{"formula": "intermetallic Y3Rh2NiIn3", "sg": "P31m, no. 157", "xc": "DFT-r2SCAN", "unit-cell parameter a [Å]": 7.499, "unit-cell parameter c [Å]": 3.810}
{"formula": "TiF3", "sg": "Pm-3m", "case": "Mn substituting for Ti, 1 in 8", "xc": "DFT-r2SCAN", "unit-cell parameter a [Å]": 3.926, "average distance from the impurity site to the 6 nearest atoms [Å]": 2.059, "relative change in mean atomic volume [%]": 1.196}
{"formula": "Mg2TaN3", "sg": "Cmc21", "xc": "DFT-HSE06", "unit-cell parameter a [Å]": 10.12, "b lattice parameter [Å]": 5.939, "unit-cell parameter c [Å]": 5.252, "ρ [g cm⁻³]": 5.712, "⟨d_NN⟩ [Å]": 1.971, "separation of the closest pair of atoms [Å]": 1.899}
{"formula": "intermetallic Y3Pd12In", "sg": "P4/mmm, no. 123", "case": "Sc substitutional on Y (Sc_Y) (site 2 of 2), 1 out of 6", "xc": "DFT-r2SCAN", "unit-cell parameter a [Å]": 4.067, "unit-cell parameter c [Å]": 16.15, "average distance from the impurity site to the 12 nearest atoms [Å]": 2.841, "relative change in mean atomic volume [%]": -1.090}
{"formula": "C2NZr6", "sg": "P42/mnm, no. 136", "xc": "DFT-r2SCAN", "unit-cell parameter a [Å]": 5.471, "unit-cell parameter c [Å]": 10.12, "ρ [g cm⁻³]": 6.421, "⟨d_NN⟩ [Å]": 2.290, "separation of the closest pair of atoms [Å]": 2.283}
{"formula": "In4NP3", "sg": "Pmm2", "xc": "DFT-r2SCAN", "unit-cell parameter a [Å]": 4.008, "b lattice parameter [Å]": 8.098, "unit-cell parameter c [Å]": 5.625}
{"formula": "beryllium mercury sulfide (BeHgS2)", "sg": "P-4m2, no. 115", "xc": "DFT-r2SCAN", "unit-cell parameter a [Å]": 3.705, "unit-cell parameter c [Å]": 5.678}
{"formula": "tantalum chromium phosphide (TaCrP)", "sg": "P31m, no. 157", "xc": "DFT-r2SCAN", "unit-cell parameter a [Å]": 6.423, "unit-cell parameter c [Å]": 3.310}
{"formula": "Cu2CdSiS4", "sg": "Pmn21", "xc": "DFT-HSE06", "unit-cell parameter a [Å]": 7.641, "b lattice parameter [Å]": 6.508, "unit-cell parameter c [Å]": 6.271, "experiment": "a = 7.609, b = 6.481, c = 6.249 Å (single crystal, 296 K, single-crystal XRD, on the paper's own axes)"}
{"formula": "Cu2ZnSiSe4", "sg": "Pmn21", "case": "Br substituting for Se (site 3 of 3), 1 in 16", "xc": "DFT-r2SCAN", "unit-cell parameter a [Å]": 7.892, "b lattice parameter [Å]": 6.773, "unit-cell parameter c [Å]": 6.440, "average distance from the impurity site to the 4 nearest atoms [Å]": 2.632, "relative change in mean atomic volume [%]": 1.834}
{"formula": "MgCd2ZnTe4", "sg": "Pmm2", "xc": "DFT-r2SCAN", "unit-cell parameter a [Å]": 4.533, "b lattice parameter [Å]": 9.099, "unit-cell parameter c [Å]": 6.422}
{"formula": "zirconium silicide (Zr2Si)", "sg": "I4/mcm, no. 140", "case": "Cd substitutional on Si (Cd_Si), 12.5% Cd substitution", "xc": "DFT-r2SCAN", "unit-cell parameter a [Å]": 6.657, "unit-cell parameter c [Å]": 5.359, "average distance from the impurity site to the 10 nearest atoms [Å]": 2.881, "relative change in mean atomic volume [%]": 2.025}